[HSE] SmSF (P4/nmm), under 8 GPa: highest spin moment of any atom = 4.916 Bohr magnetons
[GGA-PBEsol] MgMn₂Hg₂Te₅ (Imm2), at the lattice parameters of MgCd₂Hg₂Te₅: highest spin moment of any atom = 4.265 Bohr magnetons
[r2SCAN+rVV10] Cs₂NiF₅ (P4/mmm): highest spin moment of any atom = 0.835 Bohr magnetons
[HSE] cubic quadruple perovskite LaMn₇O₁₂: highest spin moment of any atom = 3.938 Bohr magnetons; vs measured: LaMn7O12 (monoclinic quadruple perovskite I2/m, C2/m): ordered moment 3.86 μB (for Mn, 1.5 K, neutron powder diffraction)
[GGA-PBEsol] Fe6PtNi (I4/mmm): highest spin moment of any atom = 2.566 Bohr magnetons
[TASK] RbLiIrF₆ (P312): highest spin moment of any atom = 0.751 Bohr magnetons
[HSE] MgLa₂VO₆ (R-3): highest spin moment of any atom = 0.942 Bohr magnetons
[MGGAC] CsCrTe₂ (R3m), under 2 GPa: highest spin moment of any atom = 3.261 Bohr magnetons
[r2SCAN+D3(BJ)] CuSiO3 (Pmma), -1.6% biaxial strain in the (001) plane (remark: not the ground state): highest spin moment of any atom = 0.693 Bohr magnetons, ΔE vs. the undeformed cell = 3.566 meV/atom, mean biaxial stress (tension positive) = -3.080 GPa
[PBEsol+SOC] BaCo₂H₆ (P6/mmm): highest spin moment of any atom = 1.106 Bohr magnetons, largest orbital moment magnitude on any atom = 0.081 Bohr magnetons
[vdW-DF-cx] SrLaFeSnO6 (Pc) (remark: not the ground state): highest spin moment of any atom = 4.000 Bohr magnetons
[HSE] TlCrO2Cl2 (Pmm2), spins alternating (001) planes: highest spin moment of any atom = 2.671 Bohr magnetons
[SCAN0] C₁₂H₁₁Cl₃CoN₆ (P-1), under 3 GPa: highest spin moment of any atom = 2.683 Bohr magnetons
[HSEsol] Ba₆Ni₅O₁₅ (R32): highest spin moment of any atom = 1.717 Bohr magnetons
[HSE] Y₂VNiO₆ (R-3): highest spin moment of any atom = 1.690 Bohr magnetons
[r2SCAN+SOC] MnC₁₈N₅H₁₆O₄ (P-1): highest spin moment of any atom = 3.641 Bohr magnetons, largest orbital moment magnitude on any atom = 0.016 Bohr magnetons